Simulation summary

formula	symmetry	case	functional	remark	result	observed
TiNiSi₂	P4/mmm, No. 123	neutral V_Ti defect, 32-atom supercell, referenced to the pure elements	PBEsol	-	defect formation enthalpy ΔH_f 1.75 eV	-
PdSeS	P21/c	(010) surface, 5.8 Å film	PBEsol	-	average distance from each atom to its closest neighbor 2.264 angstrom; slab thickness between the outermost nuclei 4.843 angstrom; shortest interatomic distance 2.127 angstrom	-
Mg₄I₅Br₃	Cm, No. 8	two-dimensional structure, 1 layer thick	PBE+D3(BJ)	-	heat of formation -1.43 eV atom⁻¹	-
4H-Cu	-	neutral Oᵢ defect, 36 atoms/cell	PBEsol	-	average DOS within approximately ±0.4 eV of the Fermi level 0.286 states/eV per atom	-
TiWCN	P3m1, No. 156	(112̄0) facet, 8.6 Å thick layer	PET-MAD-S 1.6 (machine-learned potential)	-	surface formation energy 3.40 J/m^2	-
Li₂MnCoAs₂	P4̄m2, No. 115	Ga_Li defect, 1 in every 8 substituted	PBE	doubtful	lattice parameter a 3.832 angstrom; lattice constant c 6.144 angstrom; average nearest-neighbor distance at the 9-coordinate dopant site 2.733 angstrom; lattice volume change on a per-atom basis -0.070 %	-
AlInPO₅	P1, No. 1	-	r2SCAN	-	heat of formation -2.48 eV atom⁻¹	-
InAl₅	P2/m, No. 10	-	PBE	-	lattice parameter a 5.164 angstrom; b-axis lattice constant 2.966 angstrom; lattice constant c 7.202 angstrom; crystal density 3.763 g/cm³; average distance from each atom to its closest neighbor 2.850 angstrom; average distance from In to its 12 nearest neighbors 3.012 angstrom	-
GeSiO₄	Cmmm, No. 65	N_O defect (next to 2 Ge and 1 Si), 3.12% N doping, -1% biaxial strain in the (001) plane ({001} in the parent tetragonal cell)	PBEsol	-	total magnetic moment per cell 0.999 μB	-
hexagonal LiO	P6₃/mmc, No. 194	neutral Liᵢ defect, 32 atoms/cell	PBE	-	calculated largest gap near E_F 1.198 eV; calculated energy gap between occupied and unoccupied states 0.968 eV	undoped LiO (P63/mmc): optical gap = 3.0 eV (powder, 295 K, UV/Vis diffuse reflectance)
SnGeSi₄	Imm2, No. 44	-	PBE	-	lowest q = 0 optical phonon frequency ν_opt (minus sign if imaginary) 77.31 cm^-1	-
Hf₂ZrSe₆	C2/m, No. 12	-	PET-MAD-S 1.6+D3(BJ) (machine-learned potential)	-	cell volume per atom 25.2 Å³/atom	-
Zn₂SnSiN₄	Pc, No. 7	-	PBE	-	heat of formation -0.28 eV atom⁻¹	-
MgCdSSe	P3m1, No. 156	(112̄0) facet, 8.3 Å thick layer	RPBE+D3	doubtful: it includes the strain energy of another functional's geometry	surface formation energy 0.52 J/m^2	-
rock-salt MgO	-	(1 1 0) facet, 6.0 Å thick layer	PBE0@PBE	-	calculated electronic band gap 4.28 eV	bulk MgO (magnesia, Fm-3m): band gap = 7.8 eV
WAs	P6₃mc, No. 186	(101̄0) facet, 7.9 Å thick layer	LDA	doubtful	average DOS within approximately ±0.4 eV of the Fermi level 0.860 states/eV per atom	-
SnSi₂	I4̄m2, No. 119	(1 0 0) facet, hydrogen-terminated film, 6.1 Å thick	PBEsol	-	calculated electronic band gap 0.90 eV	-
CuNi₂I₆	C2/m, No. 12	two-dimensional structure, 1 layer thick	WC	not the ground state	magnetization M 0.39 μ_B/atom	-
Fe₂PtPd	I4/mmm, No. 139	(1 0 0) facet, 3.8 Å thick layer	r2SCAN+rVV10	doubtful: it includes the strain energy of another functional's geometry	surface formation energy 2.29 J/m^2	-
CoCuGa3	P3m1	Ir substituting for Co, 1 in 6	PBEsol	doubtful: it includes the strain energy of another functional's geometry	energy of substitution -0.25 eV	-
Ga3AlAs4	Pmm2	In substituting for Ga (site 2 of 2), 1 in 12	PBEsol	-	energy of substitution 0.31 eV	-
CuSnO₂	P4mm, No. 99	two-dimensional structure, 3L	LDA	doubtful	vacuum work function 5.38 eV	-
K	Im-3m	(111) surface, 10.5 Å film	PBEsol	-	vacuum work function 2.26 eV	K (Im-3m): work function = 2.3 eV
HfMoSi	Pnma, No. 62	(0 0 1) facet, 8.1 Å thick layer	PBEsol	-	average DOS within approximately ±0.2 eV of the Fermi level 0.616 states/eV per atom	-